Computed values

Compound; Symmetry; Case; Method; Calculated band-gap energy [eV]; experiment
wurtzite zinc(II) sulfide; P6₃mc, hexagonal; [11̄00] axis strained uniaxially by +1.5%; HSE06@PBE; 3.15; unstrained ZnS (2H, P63mc): band gap 3.91 eV (2 K, gap at Gamma)
PbBiO₂Cl; Cmcm, orthorhombic; strained +4.5% in shear between [010] and [001]; HSE06; 3.09; PbBiO2Cl (Cmcm): optical gap 2.45 eV (at an unstated temperature, by diffuse reflectance, on a powder)
ordered ZnS₀.₅Te₀.₅; R3m, rhombohedral; -; WC; 0.24; ZnS0.5Te0.5 (alloy): band gap 2.36 eV
FeTeSe; Pmn21; -0.75% uniaxial strain along [010]; rSCAN; 0.63; -
cinnabar mercuric telluride; P3₁21, trigonal; -; HSE06@PBE; 0.70; HgTe (F-43m): band gap 0 eV (a semimetal, at an unstated temperature)
ZrNbCN; P4/mmm; +2.4% biaxial strain in the (001) plane; LDA; 0.00; -
cubic strontium tin oxide; Pm3̄m, cubic; -; PBEsol; 0.86; SrSnO3 (orthorhombic, Pnma): optical gap 3.88 eV (powder, UV-Vis reflectance)
Mg₅ZnO₆; Cmmm, orthorhombic; -; optB88-vdW; 2.68; -